Computed values

* Ga$_2$InN$_3$ (No. 119), uniaxial strain ∥ [001]: +3%: DD-RSH-CAM (remark: doubtful: the k-mesh, or the interpolation on it, may be too coarse) theoretical minimum direct band gap 1.641 eV
* BaGa$_4$O$_8$Sr (No. 162): HSE06 hybrid DFT theoretical minimum direct band gap 4.590 eV
* AlBInP$_3$ (No. 8): r2SCAN+D3(BJ)-ATM theoretical minimum direct band gap 1.016 eV
* Hf$_2$S$_2$Se$_4$Zr (No. 12): DD-RSH-CAM theoretical minimum direct band gap 1.572 eV
* HgSeTeZn (No. 156): HSE06 hybrid DFT theoretical minimum direct band gap 0.201 eV
* LaNaOSe (No. 129), cell parameters taken from LaAgOSe: vdW-DF-C09 theoretical minimum direct band gap 2.965 eV
* As$_5$Ga$_6$Sb (No. 25): TASK theoretical minimum direct band gap 1.053 eV
* Cs2AuBr (R-3m): B1WC theoretical minimum direct band gap 4.014 eV
* CdPbSeTe (P3m1), on the lattice of CdSnSeTe: HISS theoretical minimum direct band gap 0.255 eV
* kesterite Cu$_2$MgSe$_4$Sn, shear strain of +3% between the [110] and [001] directions: rSCAN theoretical minimum direct band gap 0.222 eV
* I$_4$InLi$_2$Na (No. 10): DFT (PBEsol) theoretical minimum direct band gap 2.503 eV
* Pb$_3$Se$_2$SnTe$_2$ (No. 160): DFT-LDA theoretical minimum direct band gap 0.170 eV
* γ-gallium monoselenide (No. 160), uniaxial strain ∥ [11$\bar{2}$0]: -0.8%: PBE0 theoretical minimum direct band gap 2.600 eV [experiment: unstrained GaSe (R3m): band gap = 2.0 eV]
* AlGa$_2$N$_3$ (No. 119): MS2 theoretical minimum direct band gap 2.410 eV [experiment: AlGa2N3 (alloy, P63mc): band gap = 4.09 eV (film, photoluminescence peak)]
* ordered Si$_{0.5}$Sn$_{0.5}$ (No. 186), (0001)-plane biaxial strain: -1%: DFT-LDA theoretical minimum direct band gap 0.495 eV
* ordered Sn$_{0.5}$Ge$_{0.5}$O (No. 99): r2SCAN+rVV10 theoretical minimum direct band gap 2.117 eV
* In4BAs2PSb2 (Cm), -2.4% biaxial strain in the (001) plane: r2SCAN+D3(BJ)-ATM (remark: doubtful: the gap is so narrow that the bands may be crossed or inverted) theoretical minimum direct band gap 0.109 eV
* ordered AlP$_{0.2}$Sb$_{0.8}$ (No. 82), (001)-plane biaxial strain: -1.2%: DD-PBE0 theoretical minimum direct band gap 1.859 eV
* BiCaS$_3$ (No. 12), cell parameters taken from CaBiSe$_3$: DFT-LDA theoretical minimum direct band gap 1.583 eV
* Ba$_4$GeS$_4$Se$_4$Si (No. 6), uniaxial strain ∥ [010]: +0.75%: r2SCAN meta-GGA theoretical minimum direct band gap 2.597 eV
* magnesium metavanadate (MgV$_2$O$_6$) (No. 12), uniaxial strain ∥ [100]: -2.4%: PBE0-1/3 (remark: doubtful: a label or description may not fit the structure that was computed) theoretical minimum direct band gap 5.897 eV
* Al$_2$As$_2$InP (No. 44): HSE06 hybrid DFT theoretical minimum direct band gap 2.391 eV
* h-boron nitride (No. 194), shear strain of +2.4% between the [11$\bar{2}$0] and [0001] directions: r2SCAN+rVV10 theoretical minimum direct band gap 5.159 eV [experiment: BN (hexagonal (h-BN), P63/mmc): smallest direct gap = 6.45 eV (film, doped, 300 K, photocurrent excitation spectroscopy)]
* ordered Mg$_{0.2}$Cd$_{0.8}$Te (No. 160), uniaxial strain ∥ [1$\bar{1}$00]: +1.5%: HSE06 hybrid DFT theoretical minimum direct band gap 1.662 eV, E$_{strained}$ − E$_{unstrained}$ 1.004 meV per atom, longitudinal stress in uniaxial tension (+) or compression (−) 0.619 GPa